Simulation summary

When Zr2MoN (space group P63/mmc) is calculated with AM05 (remark: doubtful: it includes the strain energy of another functional's geometry), the E_f is -0.8 eV/atom.
When Ti2HfC2N (space group I4mm) (at the lattice parameters of Ti2VC2N) is calculated with DFT-r2SCAN, the out-of-plane (c-axis) ρλ product is 11.12 10⁻¹⁶ Ω m².
When HfRuTi2N4 (space group P4mm) is calculated with r2SCAN+SOC, the computed band gap is 0.0 eV.
When L12 NbRh3 is calculated with PET-OMAD-S (machine-learned potential) (remark: without LO-TO splitting), the highest phonon wavenumber at q = 0 (without LO–TO splitting) is 214 cm⁻¹.
Experiment gives BP (F-43m) a smallest direct gap of 4.25 eV (film, photo- and electroreflectance). When c-boron monophosphide ((001) in-plane biaxial strain of -3%) is calculated with DFT-PBEsol, the computed direct gap Eg,dir is 3.232 eV.
In experiments on unstrained AuIn2 (Fm-3m), the density is 10.3 g/cm³. We ran DFT-PBEsol on AuIn2 (space group Fm-3m) (-3% biaxial strain in the (001) plane) and found that its crystal density is 10.39 g/cm3, its mean distance to the closest neighbouring atom is 2.811 Å, its shortest Au nearest-neighbour distance is 2.811 Å, its maximum distance from Au to its first-shell neighbors is 2.811 Å and its strain perpendicular to the (001) plane is 3.893 %.
We ran DFT-PBE on Pb4Te3Se (space group Pm-3m) and found that its V/N is 34 A^3/atom.
When FeSi-type rhenium monosilicide is calculated with DFT-PBEsol, the K0 is 274 GPa.
In experiments on unstrained CdTe (F-43m), the volume is 34.01 Å³/atom (diffraction). We ran PET-OMat-S (machine-learned potential) on cadmium(II) telluride (CdTe) (uniaxial strain ∥ [001]: +3%) and found that its V/N is 37 A^3/atom.
We ran DFT-PBEsol on TiRhAl2 (space group P3m1) and found that its Debye temperature from elastic constants is 437.9 K.
We ran PET-OMAD-S (machine-learned potential) on TiTa2NbC4 (space group I-4m2) and found that its V/N is 11 A^3/atom.
When W3Re (space group P4_2/mmc) is calculated with RPBE, the D(E) averaged from about 0.2 eV below to about 0.2 eV above EF is 0.737 states/eV per atom.
As measured, GaAs (F-43m) has a highest zone-centre phonon of 269.1 cm⁻¹ (polycrystal, 295 K, micro-Raman). We ran DFT-PBEsol on gallium(III) arsenide (GaAs) (remark: without LO-TO splitting) and found that its highest phonon wavenumber at q = 0 (without LO–TO splitting) is 263 cm⁻¹.
When BeZnS2 (space group P-4m2) is calculated with PET-OMAD-S (machine-learned potential), the aggregate shear-wave velocity VS is 3.637 km/s and the Debye temperature from elastic constants is 472.6 K.
We ran DFT-r2SCAN on ScGa2InN4 (space group Cmmm) and found that its V/N is 11 A^3/atom.
In the lab, CdO (Fm-3m) shows an optical gap of 2.5 eV. We ran TPSS on CdO (space group Fm-3m) and found that its computed band gap is 0.0 eV.
In the lab, GeTe (R3m) shows a hole mass of 0.3 m_e (2e+20 carriers per cm³, density-of-states). We ran SCAN on alpha-germanium monotelluride (space group R3m) and found that its reciprocal of the direction-averaged inverse hole effective mass is 0.121 m₀.
Experimentally, unstrained SrS (NaCl type, Fm-3m) has a smallest direct gap of 4.83 eV (single crystal, 2 K, direct gap at X point). When rock-salt SrS (space group Fm-3m) (+3.6% biaxial strain in the (001) plane) is calculated with GW (G₀W₀@LDA), the computed direct gap Eg,dir is 4.652 eV.
Experimentally, PbTe (Fm-3m) has a bulk modulus of 39.8 GPa. When B1 lead(II) telluride is calculated with DFT (LDA), the K0 is 49 GPa.
Measurements on CaZn2As2 (P-3m1) find a density of 5.06 g/cm³ (CaAl2Si2 type, X-ray density, X-ray diffraction) and a = 4.162, c = 7.01 Å (CaAl2Si2 type, X-ray diffraction). When CaZn2As2 (space group P-3m1) is calculated with DFT-PBEsol, the crystal density is 5.226 g/cm3, the mean distance to the closest neighbouring atom is 2.597 Å, the cell length a is 4.124 Å, the unit-cell parameter c is 6.917 Å and the mean As-site bond distance (CN = 4) is 2.524 Å.
We ran DFT-PBE on LiPd (space group P-6m2) and found that its lowest Γ-point phonon frequency excluding acoustic modes (imaginary reported as negative) is 187.2 cm⁻¹.
When TiSiC2 (space group P3m1) is calculated with DFT-PBEsol (remark: doubtful), the εs is 23.
Experiment gives AgCl (Fm-3m) at ambient pressure a volume of 21.33 Å³/atom (diffraction). When NaCl-type silver(I) chloride (under an applied pressure of 2 GPa) is calculated with DFT-PBEsol, the V/N is 20 A^3/atom.
When LiCl (Fm-3m) is measured, the band gap is 9.4 eV. We ran PBE0@PBE on rock-salt LiCl (space group Fm-3m) and found that its computed direct gap Eg,dir is 8.674 eV.
We ran DFT-PBEsol on TiCd (space group P4/nmm) ((001) in-plane biaxial strain of +1%) (remark: doubtful) and found that its E_strain is 1.669 meV/atom.
When Al3P2Sb (space group Imm2) is calculated with DFT (LDA), the computed band gap is 0.6 eV.
In the lab, unstrained ZnO (zinc blende, F-43m) shows a band gap of 3.27 eV. When ZnO (space group F-43m) (+2.4% biaxial strain in the (001) plane, other dimensions held) is calculated with HSE06@PBE, the computed band gap is 2.3 eV.
When YScN2 (space group P3m1) is calculated with DFT-PBEsol, the crystal density is 4.443 g/cm3, the mean distance to the closest neighbouring atom is 2.173 Å, the cell length a is 3.831 Å, the unit-cell parameter c is 4.759 Å and the mean Sc-site bond distance (CN = 4) is 2.193 Å.
We ran PET-OMAD-S (machine-learned potential) on fcc titanium and found that its energy relative to hcp is 55.71 meV/atom.
In the lab, unstrained Ga0.5In0.5P (alloy, F-43m) shows a band gap of 1.98 eV. When CuAu-ordered InGaP2 ((001) in-plane biaxial strain of +2%) is calculated with HSE06@PBE, the computed band gap is 1.6 eV.
We ran PET-OMat-S (machine-learned potential) on VFeBi (space group F-43m) and found that its longitudinal sound velocity vl (polycrystalline) is 4.216 km/s, its aggregate shear-wave velocity VS is 1.595 km/s and its Debye temperature from elastic constants is 207.8 K.
When InGaB2N4 (space group I-4) is calculated with DFT-PBEsol, the me* is 0.41 m₀.